First-principles data

As measured, CO2 (Pa-3) at ambient pressure has a volume of 14.82 Å³/atom (150 K, diffraction). CO₂ (P4₂/mnm) (at 2 gigapascals) was studied in HSE06+D3, where its volume equals 12.9 Å³/atom.

Within PBEsol, Cd₃Sn₂Se₃TeS (Cm) is found to have an E_form of -0.38 eV/atom.

Within HSE06, the Fe-Rh compound FeRh₃ (P6₃/mmc) (cell parameters taken from NbRh₃) is found to have a calculated energy gap of 0.00 eV.

Within LAK, the rubidium silver bromide Rb₂AgBr₇ (I4/mmm) is found to have an E_form of -1.06 eV/atom.

As measured, unstrained HgGa2Se4 (thiogallate, I-4) has a smallest direct gap of 1.95 eV (300 K, optical). Within GLLB-SC, defect chalcopyrite HgGa₂Se₄ (+3% [001] uniaxial strain) is found to have a calculated min. direct gap of 1.825 eV.

L12 PtCu₃ (-1% biaxial strain parallel to (110)) was studied in PET-MAD-S 1.6 (machine-learned potential), where its volume equals 12.4 Å³/atom.

Within LDA, the cesium selenide CsSe₃ (P-1) (+0.8% [001] uniaxial strain) is found to have a hole eff. mass (directional harmonic avg.) of 2.157 m₀.

CaGe4O9 (C2) (+1% biaxial strain in the (010) plane) was studied in PBEsol (remark: doubtful), where its hole eff. mass (directional harmonic avg.) equals 3.444 m₀.

Within LDA, the hafnium aluminum phosphide Hf₃AlP (Cmcm) is found to have an average DOS within approximately ±0.2 eV of the Fermi level of 0.708 states/eV per atom.

Within BEEF-vdW, the zirconium cobalt germanide ZrCoGe (Pnma) (+2% [010] uniaxial strain) is found to have an average DOS within approximately ±0.4 eV of the Fermi level of 0.749 states/eV per atom.

the scandium hafnium arsenide Sc₅Hf₃As₈ (R-3m) was studied in AM05, where its average DOS within approximately ±0.4 eV of the Fermi level equals 0.337 states/eV per atom.

the Mo-Fe-Ga compound MoFeGa (I4mm) was studied in RPA@PBEsol (remark: doubtful: it includes the strain energy of another functional's geometry), where its E_form equals -0.05 eV/atom.